Computed values

MgZn2Hg2Te5 in Imm2 / DFT-HSE06 (remark: without LO-TO splitting) / top optical phonon: 280 cm⁻¹
Rb2InSbTe4 in P2/m, on the lattice of Rb2YSbTe4 / DFT-r2SCAN (remark: without LO-TO splitting) / top optical phonon: 150 cm⁻¹
SrCO3 (strontium carbonate) in Ama2 / DFT-PBEsol (remark: without LO-TO splitting) / top optical phonon: 1527 cm⁻¹ [measured: SrCO3 (Pnma): highest zone-centre phonon 1546 cm⁻¹ (298 K, Raman spectroscopy)]
LaNiAs in I41md / DFT-HSE06 (remark: without LO-TO splitting) / top optical phonon: 243 cm⁻¹